Experimentally, unstrained LiNbO3 (R-3) has a highest zone-centre phonon of 738 cm⁻¹ (powder, Raman scattering). Calculations on trigonal lithium niobate (ε_biax = +3% in the (0001) plane, all other strains zero) with LDA (remark: without LO-TO splitting) yield a highest Γ-point phonon frequency of 873 cm^-1. Calculations on tetragonal NaLaZr2O6 in No. 121 with RPBE yield a harmonic mean of the directional hole effective masses of 1.281 m_0. With r2SCAN, we obtain for monoclinic ordered Sn0.5Si0.5O2 in No. 3 a formation energy of -2.20 eV atom⁻¹. With PET-OMat-S (machine-learned potential), we obtain for GeSi3 in C2/m (at 4 GPa) a lowest optical phonon frequency at Γ (imaginary shown as negative) of 85.30 cm^-1.